First-principles data

CuGa3P2Se2 [P-4m2, tetragonal], substitutional silicon impurity at the phosphorus site (SiP), Si doping level: 12.5% / HSE06 / theoretical widest band gap in the vicinity of the Fermi level 1.468 eV / theoretical energy separation between the highest filled and lowest empty states 0.000 eV
FeC6N6H8O2 [C2/m] / TM (remark: doubtful) / theoretical widest band gap in the vicinity of the Fermi level 0.898 eV
Sn2SSe3 [P1] / rVV10 / theoretical widest band gap in the vicinity of the Fermi level 0.332 eV / theoretical energy separation between the highest filled and lowest empty states 0.332 eV
Ba6Ni5O15 [R32], Ag substituting for Ni (site 2 of 3), 1 in 5 / SOGGA11 (remark: doubtful) / theoretical widest band gap in the vicinity of the Fermi level 0.291 eV
Ta2VO6 [C2/m, monoclinic] / HSE06 / theoretical widest band gap in the vicinity of the Fermi level 2.554 eV / theoretical energy separation between the highest filled and lowest empty states 2.554 eV / max. atomic spin moment m_s 2.442 μB
MgPb3Sn2Te6 [P-1] / HSE06 / theoretical widest band gap in the vicinity of the Fermi level 0.894 eV / theoretical energy separation between the highest filled and lowest empty states 0.894 eV
AlB3N4 [P-43m, cubic] / SCAN / theoretical widest band gap in the vicinity of the Fermi level 4.140 eV / theoretical energy separation between the highest filled and lowest empty states 4.140 eV
TiS3 [P2_1/m, monoclinic], substitutional hafnium impurity at the titanium site (HfTi), 1/8 substitution / LC-ωPBE / theoretical widest band gap in the vicinity of the Fermi level 5.914 eV / theoretical energy separation between the highest filled and lowest empty states 5.914 eV; vs measured: undoped TiS3 (P21/m): band gap 1.3 eV
BaSi2 [P4332], Mg substituting for Si, 1 in 16 / HSE06 / theoretical widest band gap in the vicinity of the Fermi level 0.248 eV / theoretical energy separation between the highest filled and lowest empty states 0.248 eV; vs measured: undoped BaSi2 (phase not stated): band gap 1.3 eV (indirect, approximate)
ThPdPb [F-43m, cubic], substitutional iridium impurity at the palladium site (IrPd), 1/8 substitution / HSE06 / theoretical widest band gap in the vicinity of the Fermi level 0.396 eV / theoretical energy separation between the highest filled and lowest empty states 0.000 eV
YAlO3 perovskite, substitutional tin impurity at the aluminum site (SnAl), 1/8 substitution / LDA / theoretical widest band gap in the vicinity of the Fermi level 3.889 eV / theoretical energy separation between the highest filled and lowest empty states 0.000 eV
SrSnO3 [R-3c] / TASK / theoretical widest band gap in the vicinity of the Fermi level 3.306 eV / theoretical energy separation between the highest filled and lowest empty states 3.306 eV; vs measured: SrSnO3 (orthorhombic, Pnma): optical gap 3.88 eV (powder, UV-Vis reflectance)
CsCd4P3 [P4/mmm, tetragonal], neutral phosphorus-site vacancy (VP) (4-fold site), 32-atom host supercell / LDA (remark: doubtful) / theoretical widest band gap in the vicinity of the Fermi level 0.242 eV
chalcopyrite AgAlTe2, substitutional tantalum impurity at the aluminum site (TaAl), 1/8 substitution / r2SCAN / theoretical widest band gap in the vicinity of the Fermi level 0.740 eV / theoretical energy separation between the highest filled and lowest empty states 0.740 eV; vs measured: undoped AgAlTe2 (chalcopyrite, I-42d): band gap 2.2 eV
NaNpCO5 [Pmn2_1, orthorhombic] / PBE0 (remark: doubtful) / theoretical widest band gap in the vicinity of the Fermi level 4.787 eV
Sc2S3 [R-3c] / DD-r2SCANH / theoretical widest band gap in the vicinity of the Fermi level 2.761 eV / theoretical energy separation between the highest filled and lowest empty states 2.761 eV; vs measured: Sc2S3 (Fddd): band gap 2.8 eV
CsNa2As [Pmmn, orthorhombic], neutral sodium-site vacancy (VNa), 32-atom host supercell / MS0 / theoretical widest band gap in the vicinity of the Fermi level 0.758 eV / theoretical energy separation between the highest filled and lowest empty states 0.000 eV
CrF5 [Pbcm], O substituting for F (site 3 of 4), 1 in 20 / B1WC (remark: doubtful) / theoretical widest band gap in the vicinity of the Fermi level 2.337 eV
tetragonal BaWO4, substitutional bismuth impurity at the tungsten site (BiW), 1/4 substitution / r2SCAN / theoretical widest band gap in the vicinity of the Fermi level 2.534 eV / theoretical energy separation between the highest filled and lowest empty states 0.000 eV
Y2GeO5 [C2/c, monoclinic], substitutional carbon impurity at the oxygen site (CO) (site 5 of 5), 1/20 substitution / DD-r2SCANH / theoretical widest band gap in the vicinity of the Fermi level 4.529 eV / theoretical energy separation between the highest filled and lowest empty states 4.529 eV / total magnetic moment per cell 2 μB / max. atomic spin moment m_s 1.061 μB
Rb2ThPbS4 [P2/m, monoclinic] / DD-r2SCANH / theoretical widest band gap in the vicinity of the Fermi level 3.172 eV / theoretical energy separation between the highest filled and lowest empty states 3.172 eV
Cu2ZnSiS2Te2 [Fmm2, orthorhombic], substitutional selenium impurity at the sulfur site (SeS), 1/8 substitution / EV93 / theoretical widest band gap in the vicinity of the Fermi level 0.457 eV / theoretical energy separation between the highest filled and lowest empty states 0.457 eV
In2GeSiO7 [Cm] / HSE06 / theoretical widest band gap in the vicinity of the Fermi level 4.290 eV / theoretical energy separation between the highest filled and lowest empty states 4.290 eV
TeSe2, Cl substituting for Se in a sheet, 1 in 24 / r2SCAN / theoretical widest band gap in the vicinity of the Fermi level 1.107 eV / theoretical energy separation between the highest filled and lowest empty states 0.540 eV
clinopyroxene MgGeO3 [C2/c, monoclinic], substitutional molybdenum impurity at the magnesium site (MoMg) (site 2 of 2), Mo doping level: 25% / r2SCANh (remark: doubtful: the moment doesn't fit the electron count, so bands are partly filled on this k-mesh) / theoretical widest band gap in the vicinity of the Fermi level 1.657 eV / theoretical energy separation between the highest filled and lowest empty states 0.000 eV / total magnetic moment per cell 3.167 μB / max. atomic spin moment m_s 1.990 μB; vs measured: undoped MgGeO3 (Pbca): optical gap 5.68 eV (polycrystal, 295 K, diffuse reflectance)
ordered Hf0.8Zr0.2SSe [Cm, monoclinic] / TM / theoretical widest band gap in the vicinity of the Fermi level 0.769 eV / theoretical energy separation between the highest filled and lowest empty states 0.769 eV
ordered Ga0.4Al0.6N [R3m, rhombohedral] / PBEsol / theoretical widest band gap in the vicinity of the Fermi level 2.803 eV / theoretical energy separation between the highest filled and lowest empty states 2.803 eV; vs measured: Ga0.4Al0.6N (alloy, wurtzite, P63mc): band gap 4.72 eV (film, 295 K, optical transmission)
PoI4 [P-1, triclinic] / HLE16 / theoretical widest band gap in the vicinity of the Fermi level 1.716 eV / theoretical energy separation between the highest filled and lowest empty states 1.716 eV
MgVI4 [R-3m], Ba substituting for Mg, 1 in 4 / HSE06+D3(BJ) / theoretical widest band gap in the vicinity of the Fermi level 3.695 eV / theoretical energy separation between the highest filled and lowest empty states 3.695 eV / total magnetic moment per cell 12 μB / max. atomic spin moment m_s 2.858 μB
CsScHgF6 [P312, trigonal] / WC / theoretical widest band gap in the vicinity of the Fermi level 3.353 eV / theoretical energy separation between the highest filled and lowest empty states 3.353 eV
vacancy-ordered double perovskite Rb2ZrCl6, neutral interstitial hydrogen (H_i), 36-atom host supercell / HSE06 / theoretical widest band gap in the vicinity of the Fermi level 4.176 eV / total magnetic moment per cell 1 μB / max. atomic spin moment m_s 0.424 μB
monoclinic InVO4 [C2/m], Nb substituting for In (site 2 of 2), 1 in 4 / DSH (remark: doubtful) / theoretical widest band gap in the vicinity of the Fermi level 3.728 eV